Calculated properties

compound & symmetry & case & theory & remark & calculated minimum direct band gap [eV] & lab value \\
\hline
orthorhombic SnPbSeTe & #31 & - & B3LYP & - & 1.563 & - \\
monoclinic InGa2Al3As6 & #8 & biaxially strained by -1.5% in the (001) plane, cell otherwise fixed & revPBE+D3(BJ) & - & 0.844 & - \\
monoclinic Y2ScBN4 & #10 & - & GW (G0W0 from PBE) & doubtful: the step to a band edge, which was taken from another method's bands, may not hold here & 0.825 & - \\
trigonal GaAl2P3 & #156 & - & PBE0@PBE & - & 3.761 & - \\
trigonal MgZn2O3 & #156 & -3% biaxial strain parallel to (10-10) & HSE06@PBE & - & 2.987 & MgZn2O3 (alloy, P63mc): band gap = 3.99 eV (film, optical transmission) \\
monoclinic Sn2PtS5Se & #8 & biaxially strained by +3% in the (100) plane, cell otherwise fixed & HSE06@PBE & - & 1.668 & - \\
ilmenite-type sodium metabismuthate & - & - & HSE06@PBE & - & 2.739 & - \\
double perovskite barium yttrium niobate & - & +2% biaxial strain parallel to (111) & HSE06@PBE & - & 4.684 & unstrained Ba2YNbO6 (Fm-3m): band gap = 3.8 eV (powder, diffuse reflectance) \\
tetragonal Ba3Sn2 & #96 & ε_[001] = -0.5%, uniaxial & HSE06@PBE & - & 1.000 & - \\
orthorhombic hafnium zirconate (HfZrO4) & #59 & +0.8% biaxial strain parallel to (001) & HSE06@PBE & - & 6.167 & - \\
orthorhombic disilicon dinitride oxide (Si2N2O) & #36 & - & GW (G0W0 from PBE) & - & 6.960 & - \\
monoclinic MgHgW2O8 & #3 & - & HSE06@PBE & - & 4.149 & - \\
tetragonal Y3Si6N11 & #100 & ε_[001] = -1%, uniaxial & DFT-PBE & - & 3.123 & - \\
hexagonal diamond elemental silicon & #194 & biaxially strained by -2.25% in the (0001) plane, cell otherwise fixed & revPBE & - & 1.347 & unstrained Si (Fd-3m): smallest direct gap = 3.37 eV (298 K) \\
Si2GeO6 & C2 & - & GW (G0W0 from PBE) & - & 7.882 & - \\
alpha-BeCl2 & Ibam & - & GLLB-SC & - & 10.58 & - \\
orthorhombic B5N2P3 & #44 & +3% biaxial strain parallel to (010) & DFT-PBE & - & 0.829 & - \\
monoclinic Sr2CaTeO6 & #12 & - & PBE0@PBE & - & 6.121 & - \\
rutile SnO2 & P42/mnm & - & RPBE & - & 0.532 & band gap = 3.47 eV (298 K) \\
tetragonal lead zirconium oxide (PbZrO3) & #99 & - & HSE06@PBE & - & 3.743 & - \\
tetragonal BiCuSeO & #129 & -3% biaxial strain parallel to (110) & hybrid DFT (HSE06) & - & 1.384 & - \\
GaInO3 & R32 & - & PBEsol0 & - & 4.066 & GaInO3 (β-Ga2O3 type, C2/m): band gap = 3.3 eV (approximate) \\
trigonal TlAuSnF6 & #156 & - & HSE06@PBE & - & 3.429 & - \\
tetragonal BaPt2S3 & #92 & +0.8% biaxial strain parallel to (001) & DFT-PBE & - & 1.214 & - \\
orthorhombic magnesium silicon arsenide (MgSiAs2) & #33 & constrained to the MgSiP2 lattice & HSE06@PBE & - & 2.132 & unstrained MgSiAs2 (I-42d): band gap = 1.83 eV \\
rhombohedral LiHTa2O6 & #146 & pressure: 20 GPa & PBE0@PBE & - & 6.266 & - \\
cinnabar (HgS) & P3221 & -2% biaxial strain in the (0001) plane & hybrid DFT (HSE06) & - & 1.884 & unstrained HgS (P3121): band gap = 2.1 eV (red form) \\
orthorhombic WMo3Te8 & #25 & ε_[100] = +0.5%, uniaxial & rev-vdW-DF2 & - & 0.820 & - \\
monoclinic In6Se5S & #8 & - & rev-vdW-DF2 & - & 0.213 & - \\
monoclinic Bi2Sb2Se3STe2 & #6 & - & HSE06@PBE & - & 0.935 & - \\
InGa5Te6 & - & 2D slab & DFT (LDA) & - & 1.469 & - \\
YScAl2N4 & P2/m & -1.5% biaxial strain in the (001) plane, other dimensions held & HSEsol & - & 1.553 & - \\